Simulation summary

tetragonal CaPtCuSi2 (No. 119) | PET-OMat-S (machine-learned potential) | C44 53.38 GPa | isotropic Poisson ratio (VRH) 0.316 | longitudinal wave velocity of the polycrystalline aggregate 4.851 km s⁻¹ | shear sound speed (polycrystalline) 2.519 km s⁻¹ | θ_D from elastic constants 326.3 K
monoclinic ordered Ge0.75Sn0.25C (No. 6) | PET-OMAD-S (machine-learned potential) | minimum optical phonon frequency ω_min at the Γ point (imaginary modes negative) 71.37 cm⁻¹
rhombohedral SnP (No. 166) | r²SCAN+D3(BJ) | theoretical density 4.646 g cm⁻³ | mean nearest-neighbour (NN) spacing 2.531 Å | a-axis lattice constant 3.920 Å | unit-cell parameter c 24.12 Å | ⟨d_NN⟩ (Sn site, 4-fold coordination) 2.609 Å; vs experiment: SnP (hexagonal): density = 4.98 g/cm³ (298 K)
monoclinic ZrGe (No. 11) | DFT-PBEsol | electronic DOS in a window of about ±0.4 eV centered on the Fermi energy 0.371 states/eV per atom
tetragonal Fe2CrCSn (No. 123), -1.5% uniaxial deformation along [001] | DFT (r2SCAN) (remark: without LO-TO splitting) | highest phonon wavenumber at q = 0 (without LO–TO splitting) 615 cm⁻¹
Cs4BeBi2 (R-3m) | hybrid DFT (HSE06) | theoretical band gap 1.16 eV
orthorhombic YSeF (No. 62) | hybrid DFT (HSE06) | volume per atom 22.0 Å3/atom; vs experiment: volume = 21.28 Å³/atom (diffraction)
rhombohedral ordered Cd0.2Hg0.4Zn0.4Se (No. 160), (0001) plane strained biaxially by +2.4% | DFT (r2SCAN) | total energy per atom referenced to zero strain 8.343 meV per atom | average of the two in-plane principal stresses (tension taken as positive) 2.055 GPa
monoclinic Al3BNP3 (No. 8), at a pressure of 2 GPa | MS2 | theoretical E_g (direct) 0.599 eV
tetragonal VCo3Al2 (No. 123), +2.4% strain along the [001] axis, no transverse cell relaxation | hybrid DFT (HSE06) (remark: doubtful: the run may have ended in a false, metastable or unconverged electronic or spin state) | minimum optical phonon frequency ω_min at the Γ point (imaginary modes negative) -325.4 cm⁻¹
orthorhombic LaRuC2 (No. 38) | BEEF-vdW | electronic DOS in a window of about ±0.2 eV centered on the Fermi energy 0.431 states/eV per atom | average Fermi velocity 3.654 10⁵ m/s | ħω_p (directional average) 3.492 eV | ⟨ρλ⟩ (orientational average) 17.34 10⁻¹⁶ Ω m²
trigonal GaGeP (No. 156) | RPA@r²SCAN | formation energy from the elements -0.32 eV per atom
ZrV3C4 (Pm-3m), on the lattice of TaV3C4 | DFT-PBEsol | mean nearest-neighbour (NN) spacing 2.111 Å | ⟨d_NN⟩ (Zr site, 6-fold coordination) 2.111 Å
orthorhombic TiNi5 (No. 65), -3% strain along the [001] axis, no transverse cell relaxation | hybrid DFT (HSE06) | electronic DOS in a window of about ±0.2 eV centered on the Fermi energy 0.463 states/eV per atom | total energy per atom referenced to zero strain 9.615 meV per atom | tension-positive uniaxial stress -9.444 GPa
tetragonal TiSiTe (No. 129) | DFT-PBEsol | electronic DOS in a window of about ±0.4 eV centered on the Fermi energy 0.343 states/eV per atom | highest Γ-point phonon frequency of the simulation cell 394.3 cm⁻¹
orthorhombic MoGeSi (No. 65) | DFT (r2SCAN) (remark: doubtful) | total EPC strength λ 0.090 | electron mean free path at room temperature 33.79 nm